[r²SCAN+rVV10] Hg3(BO3)2 [R-3c]: volume = 13.2 Å³ per atom [experiment: volume 13.55 Å³/atom (293 K, diffraction)]
[r²SCAN+rVV10] Rb2Mg2AsP [P-6m2]: volume = 30.4 Å³ per atom